Computed values

| Formula | Space group | Case | Theory | Remark | Theoretical smallest direct gap [eV] | measured |
|---|---|---|---|---|---|---|
| 4H-silicon carbide | - | - | LDA (VWN) | - | 3.303 | SiC (cubic, F-43m): smallest direct gap 6.0 eV (300 K) |
| Re₂MoS₅Se | - | freestanding sheet | HSE06@PBE | - | 1.100 | - |
| Pb6SeTe5 | P-3m1 | +2% uniaxial strain along [11-20] | LAK | - | 1.138 | - |
| chalcopyrite LiInSe2 | I-42d | - | PBEsol | - | 1.431 | LiInSe2 (Pna21): band gap 2.83 eV (300 K, UV-vis-NIR transmission) |
| Si3P4 | P63/m | at 2 GPa | PBE0 | - | 1.301 | - |
| WSSe | P-3m1 | - | PBE | - | 1.173 | WSSe (alloy, P63/mmc): optical gap 1.77 eV (1 layer, micro-photoluminescence peak) |
| KC | I41/acd | - | HSE06@PBE | - | 4.513 | - |
| NiAs-type barium oxide | - | (0001) biaxial strain, ε = +1% | PBE+D3(BJ) | - | 2.477 | unstrained BaO (NaCl type, Fm-3m): smallest direct gap 3.98 eV (single crystal, 2 K, direct gap at X point) |
| Ga₂AlAs₃ | Imm2 | - | revPBE | - | 0.598 | - |
| CaTiMoO₆ | P312 | -1% uniaxial strain parallel to [0001] | PBEsol | - | 2.787 | - |
| HZO | Cmmm | (001) biaxial strain, ε = -2% | PBE | - | 3.841 | - |
| Mg₄Se₃S | P4̄3m | - | PBEsol0 | - | 4.294 | - |
| titanium disulfide | - | freestanding sheet, at the lattice parameters of SnS₂ | LDA | - | 0.518 | - |
| cubic perovskite barium titanate | - | optimization started from an orthorhombic Pmmm cell | GW (G₀W₀@LDA) | - | 3.262 | band gap 3.41 eV (thermal gap from high-temperature equilibrium conductivity (above 600 C), conductivity minimum vs PO2) |
| Ba2SbNbSe6 | P-3m1 | - | r2SCAN | doubtful: the gap is so narrow that the bands may be crossed or inverted | 0.364 | - |
| InGaAl₂O₆ | Cm | (010) biaxial strain, ε = -3% | HSE06@PBE | - | 4.779 | - |
| Ti₂Pt₂SiGe | P4̄m2 | -2.4% uniaxial strain parallel to [100] | GW (G₀W₀@PBEsol) | - | 1.133 | - |
| HfMoO₅ | Pm | - | GW (G₀W₀@PBE) | - | 2.302 | - |
| WMoSeTe₃ | P3m1 | (0001) biaxial strain, ε = +0.5% | LDA | - | 0.640 | - |
| cubic strontium fluoride | Fm3̄m | (110) biaxial strain, ε = +1.6% | PBE | - | 6.993 | - |
| zinc-blende SiGe | - | - | HSE06 | - | 2.681 | - |
| ZnGa2Se4 | Ama2 | +0.5% biaxial strain in the (001) plane | HSE06@PBE | - | 1.710 | unstrained ZnGa2Se4 (defective stannite, I-42m): band gap 2.32 eV (single crystal, 298 K, optical absorption) |
| GaY₂BN₄ | Pm | - | PBEsol | - | 1.824 | - |
| Rb₂PtC₂ | P3̄m1 | - | HSE06@PBE | - | 1.999 | - |
| Ga₅P₂As₃ | Imm2 | uniaxial ε_[010] = +2%, ε_⊥ = 0 | HSE06@PBE | - | 1.562 | unstrained GaAs0.6P0.4 (alloy, F-43m): band gap 1.91 eV (300 K) |
| tetragonal lanthanum oxychloride | P4/nmm | (001) biaxial strain, ε = +3% | GW (G₀W₀@PBE) | - | 7.008 | - |
| Si₂GeO₆ | C222 | - | LAK | - | 5.271 | - |
| InGaP2 | P3m1 | -4.5% biaxial strain in the (0001) plane, other dimensions held | PBE0 | - | 2.646 | unstrained Ga0.5In0.5P (alloy, F-43m): band gap 1.98 eV |
| In₅AlP₆ | P4̄m2 | - | LDA | doubtful: the result may owe much to the strain of another method's geometry | 0.756 | - |
| alumotantite (aluminum tantalate) | - | - | r2SCAN | - | 3.833 | - |
| Pb2SnS2Se | Cm | - | HSE06@PBE | - | 0.620 | - |
| InScSi₂O₇ | C2 | - | PBE | - | 3.727 | - |